Simulation summary

[HSE06 hybrid DFT] Pt2Te3 (R-3m): average DOS within approximately ±0.4 eV of the Fermi level = 0.224 states/eV per atom
[DFT-LDA] Cs2NiH4 (I4/mmm, No. 139) (remark: doubtful: it includes the strain energy of another functional's geometry): enthalpy of formation = -0.28 eV/atom
[DFT (PBEsol)] Li4Si2SeS5 (Cm, No. 8): calculated band-gap energy = 2.81 eV
[PET-OMat-S (machine-learned potential)] In5P4As (I-4), (100) surface, 4.7 Å film: surface formation energy = 0.75 J/m²
[DFT-LDA] YLF (lithium yttrium tetrafluoride): electron band mass = 0.61 m_0
[MACE-MPA-0 (machine-learned potential)] Ga2AlB2As5 (R3m, No. 160), neutral As vacancy defect (next to 3 Al and 1 Ga), pure-element reservoirs, 30-atom supercell: formation enthalpy = 1.89 eV
[WC] InAl4P3Sb2 (R3m, No. 160) (remark: doubtful: it includes the strain energy of another functional's geometry): enthalpy of formation = -0.29 eV/atom
[WC] BiP (P2/m), neutral Bi vacancy, 32-atom cell, Bi-rich (remark: doubtful: it includes the strain energy of another functional's geometry): formation enthalpy = 1.75 eV
[r2SCAN meta-GGA] NiAsS (P213), neutral S vacancy, 24-atom cell: mean outward NN displacement Δr around the defect = -0.025 angstrom, largest host-atom relaxation distance = 0.339 angstrom
[MS-PBEl] Rh8InGaAl6 (I4/mmm, No. 139): calculated band-gap energy = 0.00 eV
[HISS] YbRu2Si2 (I4/mmm, No. 139): average DOS within approximately ±0.4 eV of the Fermi level = 0.292 states/eV per atom
[PET-MAD-S 1.6 (machine-learned potential)] CdZnSn2As4 (I-4, No. 82): Hill-averaged shear modulus GH = 26.99 GPa, E_Hill = 69.70 GPa, c11 = 78.07 GPa, c12 = 43.49 GPa, c13 = 44.68 GPa, c33 = 79.46 GPa
[r2SCAN meta-GGA] Cd4SSe3 (Pmm2, No. 25), neutral interstitial F, 32-atom simulation cell: largest host-atom relaxation distance = 0.257 angstrom
[r2SCAN meta-GGA] Cu2SiTe3 (Cc, No. 9), (010) facet, 6.2 Å thick (remark: doubtful: it includes the strain energy of another functional's geometry): surface formation energy = 0.29 J/m²
[DFT (PBEsol)] Ti6CuAl (P-6m2, No. 187), neutral Ti vacancy defect (site 1 of 2), 24-atom simulation cell: average DOS within approximately ±0.4 eV of the Fermi level = 1.356 states/eV per atom
[r2SCAN meta-GGA] antiperovskite Sc3InN (Pm-3m): a-axis length = 4.464 angstrom, crystal density = 4.924 g/cm^3, mean nearest-neighbour distance = 2.417 angstrom, Sc–neighbour distance averaged over the 2 closest atoms = 2.232 angstrom [experimental value: a = 4.448 Å (diffraction)]
[vdW-DF3-opt1] Ca4Bi6O13 (Pm, No. 6), substitutional Ba impurity at the Ca site, on 1 of 8 sublattice sites: calculated maximum bandgap in the neighbourhood of the Fermi energy = 1.851 eV, calculated highest occupied to lowest unoccupied eigenvalue gap = 1.851 eV [experimental value: undoped Ca4Bi6O13 (Amm2): band gap 2.82 eV (powder, diffuse reflectance)]
[DFT (PBEsol)] β-magnesium molybdate, substitutional Ta impurity at the Mg site (site 2 of 2), on 1 of 4 sublattice sites: net spin magnetization integrated over the cell = 3 μ_B, maximum atom-resolved spin moment = 0.390 μ_B
[PBEsol+DMFT] SrNi2Si2N (I4/mmm, No. 139), substitutional Ca impurity at the Sr site, on 1 of 5 sublattice sites: largest long-lived d-shell local moment in the paramagnetic state = 0.054 μ_B, max. instantaneous d moment = 0.974 μ_B
[DFT (PBEsol)] FeSeS (P2_1/c, No. 14), substitutional Sb impurity at the S site, on 1 of 8 sublattice sites (remark: doubtful): net spin magnetization integrated over the cell = 0.157 μ_B, maximum atom-resolved spin moment = 0.060 μ_B
[r2SCAN meta-GGA] Hf2Ti4SiGeO16 (Immm, No. 71): crystal density = 5.999 g/cm^3, mean nearest-neighbour distance = 1.906 angstrom, a-axis length = 6.425 angstrom, cell parameter along the b axis = 6.513 angstrom, lattice constant c = 11.97 angstrom, Ge–neighbour distance averaged over the 6 closest atoms = 1.903 angstrom
[HSE06 hybrid DFT] Ti6VRh5 (Cmmm, No. 65), (010) facet, 19.3 Å thick (remark: doubtful: it includes the strain energy of another functional's geometry): surface formation energy = 1.95 J/m²
[PET-MAD-S 1.6 (machine-learned potential)] TiAgZnIn (P4mm, No. 99): average volume per atom = 17.4 Å3/atom
[r2SCAN meta-GGA] Nb14WZn (P4/mmm), neutral H interstitial, 32-atom cell: largest host-atom relaxation distance = 0.071 angstrom